Calculated properties

Within PET-OMat-S (machine-learned potential), tetragonal BIn2LaOs2 (space group P4/mmm) (remark: without LO-TO splitting) is found to have a highest zone-center phonon frequency of 514 cm⁻¹. rhombohedral CrNa2O4 (space group R-3) (biaxial ε_∥ = +1%, (0001) plane) was studied in r²SCAN (remark: without LO-TO splitting), where its highest zone-center phonon frequency equals 969 cm⁻¹. Within vdW-DF2, RuPtAl2 (space group P4/mmm) (remark: without LO-TO splitting) is found to have a highest zone-center phonon frequency of 288 cm⁻¹. AgAuBr4 (space group C2/m) was studied in PET-MAD-S 1.6+D3(BJ) (machine-learned potential) (remark: without LO-TO splitting), where its highest zone-center phonon frequency equals 231 cm⁻¹. monoclinic AsS4Sc4 (space group C2/m) was studied in GGA-PBEsol (remark: without LO-TO splitting), where its highest zone-center phonon frequency equals 338 cm⁻¹. monoclinic Cd2In3TiZn (space group C2/m) was studied in MACE-MPA-0 (machine-learned potential) (remark: without LO-TO splitting), where its highest zone-center phonon frequency equals 187 cm⁻¹. tetragonal GeNbTa (space group I4/mmm) was studied in MACE-MPA-0 (machine-learned potential) (remark: without LO-TO splitting), where its highest zone-center phonon frequency equals 247 cm⁻¹. In the lab, unstrained MgO3Si (Pbca) shows a highest zone-centre phonon of 1152 cm⁻¹ (60 K, polarised infrared reflectance). enstatite (MgO3Si) ([010], [001] shear strain component = +1.5%) was studied in r²SCAN (remark: without LO-TO splitting), where its highest zone-center phonon frequency equals 1151 cm⁻¹.